Computed values

HSE06 run on rhombohedral K5AuAs2 (R-3m, No. 166) finished: calculated energy gap = 1.3 eV
SCAN+rVV10 run on tetragonal Zr2AuZn (I4/mmm, No. 139) finished: electronic density of states near the Fermi level (within about 0.2 eV) = 0.862 states/eV per atom, ⟨vF⟩ = 4.928 10⁵ m/s
PBEsol run on Li2Ta2SeS3 (P3m1), +1.5% uniaxial strain along [1-100] (remark: without LO-TO splitting) finished: maximum zone-center phonon frequency (no LO-TO splitting) = 449 1/cm
PBEsol run on rhombohedral CdCN2 (R-3m, No. 166) (remark: doubtful: two programs disagree under PBEsol) finished: lattice thermal conductivity (κxx + κyy + κzz)/3 at 300 K = 5.899 W m-1 K-1, lattice thermal conductivity κL along c at 300 K = 6.673 W m-1 K-1, lattice thermal conductivity (κxx + κyy + κzz)/3 at 300 K with one isotope per element = 5.944 W m-1 K-1
MACE-MPA-0 (machine-learned potential) run on hexagonal LaAlSi (P-6m2, No. 187) (remark: without LO-TO splitting) finished: maximum zone-center phonon frequency (no LO-TO splitting) = 419 1/cm; vs observed: LaAlSi (body-centered tetragonal, LaPtGe-type, I41md): highest zone-centre phonon 422 cm⁻¹ (single crystal, 300 K, polarized Raman spectroscopy)
r2SCAN+rVV10 run on SrTiF5 (C2/c) finished: net spin moment = 0.1 μB/atom
PBEsol run on rock-salt InN (Fm-3m), +1.5% uniaxial strain along [110] finished: mean atomic volume = 13 Å^3/atom; vs observed: unstrained InN (P63mc): volume 15.39 Å³/atom (diffraction)
r2SCAN run on InGaAl3Sb5 (R3m) finished: calculated smallest valence-to-conduction band gap at the same k-point = 0.472 eV
HSE06 run on orthorhombic Cs3TaS2Se2 (Fmm2, No. 42), -1% biaxial strain in the (001) plane finished: mean atomic volume = 40 Å^3/atom
optB86b-vdW run on hexagonal SrIr3Ga2 (P6/mmm, No. 191) (remark: doubtful) finished: electronic density of states near the Fermi level (within about 0.2 eV) = 0.524 states/eV per atom
r2SCAN run on HfTiMoCu (P4mm) finished: E_form = -0.1 eV atom⁻¹
r2SCAN+rVV10 run on rhombohedral Cu3NbS3Se (R3m, No. 160) finished: calculated smallest valence-to-conduction band gap at the same k-point = 2.174 eV
PBEsol+DMFT run on monoclinic HgV2O6 (C2/m, No. 12) finished: calculated energy gap = 2.4 eV
r2SCAN run on tetragonal IrPd3In4 (P4/mmm, No. 123) finished: D_calc = 11.68 g/cc, average nearest-neighbour interatomic distance = 2.822 Å, lattice constant a = 3.134 Å, unit-cell parameter c = 14.04 Å, average first-shell bond length around the In site = 2.944 Å
r2SCAN run on CsCl-type RuSi (Pm-3m), +2.25% shear strain between [110] and [001] finished: average nearest-neighbour interatomic distance = 2.496 Å, minimum distance from Ru to its nearest neighbors = 2.496 Å, first-shell Ru bond distance (max.) = 2.550 Å
r2SCAN run on monoclinic VAu5 (P2/m, No. 10), +1.5% biaxial strain in the (001) plane, other dimensions held finished: average nearest-neighbour interatomic distance = 2.860 Å, minimum distance from V to its nearest neighbors = 2.859 Å, first-shell V bond distance (max.) = 2.948 Å
optB88-vdW run on Y2H2SeS3 (Pm), +0.75% uniaxial strain along [010] finished: mean atomic volume = 22 Å^3/atom
PET-OMat-S+D3(BJ) (machine-learned potential) run on triclinic Mg3HgZn2S2Se4 (P1, No. 1) finished: bulk modulus B0 = 56 GPa
r2SCAN run on tetragonal BaWO4 (I41/amd, No. 141) finished: bulk modulus B0 = 58 GPa; vs observed: BaWO4 (scheelite, I41/a): bulk modulus 52 GPa (300 K, powder x-ray diffraction under pressure)
optB88-vdW run on orthorhombic InAlSb2 (Pmm2, No. 25) finished: mean atomic volume = 33 Å^3/atom
r2SCAN+rVV10 run on TaGa (Cmcm) finished: E_form = -0.3 eV atom⁻¹
r2SCAN run on tetragonal Co2HfSi2 (I4/mmm, No. 139), +3% biaxial strain in the (100) plane finished: electrical resistivity at 300 K = 14 micro-ohm cm
r2SCAN run on cubic Pt3Al (Pm-3m, No. 221), -2.4% biaxial strain in the (001) plane (remark: without LO-TO splitting) finished: maximum zone-center phonon frequency (no LO-TO splitting) = 235 1/cm
optB88-vdW run on orthorhombic CsRbPbBrI3 (Imm2, No. 44) finished: reciprocal of the direction-averaged inverse hole effective mass = 0.327 m_e, highest phonon frequency at q = 0 for the cell used in the calculation = 108.8 1/cm